{"compound": "KGeF5", "space_group": "P2_12_12_1, no. 19", "method": "hybrid DFT (HSE06)", "calculated least direct gap [eV]": 7.92}
{"compound": "K3Cu3Ta2S8", "space_group": "C2/c, no. 15", "method": "hybrid DFT (HSE06)", "calculated least direct gap [eV]": 3.32}
{"compound": "MgZr2N2I4", "space_group": "C2/m, no. 12", "method": "hybrid DFT (HSE06)", "calculated least direct gap [eV]": 3.15}
{"compound": "Sc3SbO6", "space_group": "P-3, no. 147", "method": "r2SCAN+D4", "calculated least direct gap [eV]": 4.11}
{"compound": "PbCdF4", "space_group": "P4/mmm", "method": "hybrid DFT (HSE06)", "calculated least direct gap [eV]": 5.25}
{"compound": "NaNbN2", "space_group": "P6_3/mmc, no. 194", "method": "hybrid DFT (HSE06)", "calculated least direct gap [eV]": 2.26}
{"compound": "SrLaGaO4", "space_group": "I4mm", "method": "hybrid DFT (HSE06)", "calculated least direct gap [eV]": 5.02}
{"compound": "LiInSnO4", "space_group": "Imma, no. 74", "method": "hybrid DFT (HSE06)", "calculated least direct gap [eV]": 3.95, "density [g/cm³]": 5.69, "energy above competing phases [meV/atom]": 18}
{"compound": "Ba3GeO", "space_group": "Imma, no. 74", "method": "hybrid DFT (HSE06)", "calculated least direct gap [eV]": 0.35, "density [g/cm³]": 5.36, "energy above competing phases [meV/atom]": -21, "lab value": "Ba3GeO (Pnma): optical gap 0.58 eV (at an unstated temperature, by diffuse reflectance, on a polycrystal)"}
{"compound": "KSeS", "space_group": "I-42d, no. 122", "method": "hybrid DFT (HSE06)", "calculated least direct gap [eV]": 2.21}
{"compound": "zuktamrurite (FeP2)", "method": "hybrid DFT (HSE06)", "calculated least direct gap [eV]": 2.05}
{"compound": "Cs3InP2", "space_group": "C2/m, no. 12", "method": "hybrid DFT (HSE06)", "calculated least direct gap [eV]": 1.43}
{"compound": "Cd4B6O12S", "space_group": "I-43m, no. 217", "method": "hybrid DFT (HSE06)", "calculated least direct gap [eV]": 5.10}
{"compound": "Y2MgTe4", "space_group": "P2/m", "method": "hybrid DFT (HSE06)", "calculated least direct gap [eV]": 1.20}
{"compound": "TlGe3TeI5", "space_group": "P2_1/m, no. 11", "method": "hybrid DFT (HSE06)", "calculated least direct gap [eV]": 2.12}
{"compound": "Pb2O(CO3)", "space_group": "P2_12_12_1, no. 19", "method": "hybrid DFT (HSE06)", "calculated least direct gap [eV]": 4.56, "calculated band gap with spin-orbit coupling [eV]": 4.15}
{"compound": "rhombohedral BiAlO3", "space_group": "R3c, no. 161", "method": "hybrid DFT (HSE06)", "calculated least direct gap [eV]": 4.22, "density [g/cm³]": 8.49, "energy above competing phases [meV/atom]": 70, "lab value": "density 8.201 g/cm³ (perovskite, from unit-cell volume)"}
{"compound": "BiTeBr", "space_group": "P3m1, no. 156", "method": "HSE06+D3", "calculated least direct gap [eV]": 1.59, "density [g/cm³]": 7.00, "lab value": "smallest direct gap 0.59 eV (absorption edge), density 6.65 g/cm³"}
{"compound": "BaAg2GeS4", "space_group": "I-42m, no. 121", "method": "hybrid DFT (HSE06)", "calculated least direct gap [eV]": 2.16}
{"compound": "KCaBN2", "space_group": "I4mm", "method": "DFT (r2SCAN)", "calculated least direct gap [eV]": 2.52}
{"compound": "Li2Se", "space_group": "Pnma, no. 62", "method": "r2SCAN+D4", "calculated least direct gap [eV]": 3.98}
{"compound": "LiTaN2", "space_group": "I41/amd", "method": "hybrid DFT (HSE06)", "calculated least direct gap [eV]": 1.09}
{"compound": "LiZrCl3", "space_group": "P-6, no. 174", "method": "r2SCAN+D4", "calculated least direct gap [eV]": 0.58}
{"compound": "AgI", "space_group": "P6_3mc, no. 186", "method": "hybrid DFT (HSE06)", "calculated least direct gap [eV]": 2.53, "lab value": "AgI (wurtzite, P63mc): band gap 2.8 eV (300 K)"}
{"compound": "PbY2I2", "space_group": "P-3m1, no. 164", "method": "hybrid DFT (HSE06)", "calculated least direct gap [eV]": 0.92}
{"compound": "CsICl2", "space_group": "R-3m, no. 166", "method": "hybrid DFT (HSE06)", "calculated least direct gap [eV]": 3.58, "calculated band gap with spin-orbit coupling [eV]": 3.17}
{"compound": "ScAl3O6", "space_group": "P1, no. 1", "method": "hybrid DFT (HSE06)", "calculated least direct gap [eV]": 6.02}
{"compound": "ordered CsBr1.5Cl1.5", "space_group": "Pmc2_1, no. 26", "method": "r2SCAN+rVV10", "calculated least direct gap [eV]": 2.67}
{"compound": "Cu2Mg2Se3", "space_group": "R-3m", "method": "HSE06+D3", "calculated least direct gap [eV]": 2.26, "density [g/cm³]": 5.55, "energy above competing phases [meV/atom]": 7}
{"compound": "NaBiTi2O6", "space_group": "R3", "method": "hybrid DFT (HSE06)", "calculated least direct gap [eV]": 4.28, "density [g/cm³]": 6.01, "energy above competing phases [meV/atom]": 16, "lab value": "Bi0.5Na0.5TiO3 (rhombohedral perovskite, R3c): band gap 3.3 eV; Na0.5Bi0.5TiO3 (alloy, rhombohedral perovskite, R3c): density 6.01 g/cm³ (ceramic, X-ray density, powder XRD Rietveld)"}
{"compound": "ZnSnS2", "space_group": "P3m1, no. 156", "method": "hybrid DFT (HSE06)", "calculated least direct gap [eV]": 1.76, "calculated band gap with spin-orbit coupling [eV]": 1.40}
{"compound": "BiCd4O(BO3)3", "space_group": "Cm, no. 8", "method": "hybrid DFT (HSE06)", "calculated least direct gap [eV]": 4.17, "density [g/cm³]": 6.39, "energy above competing phases [meV/atom]": 7}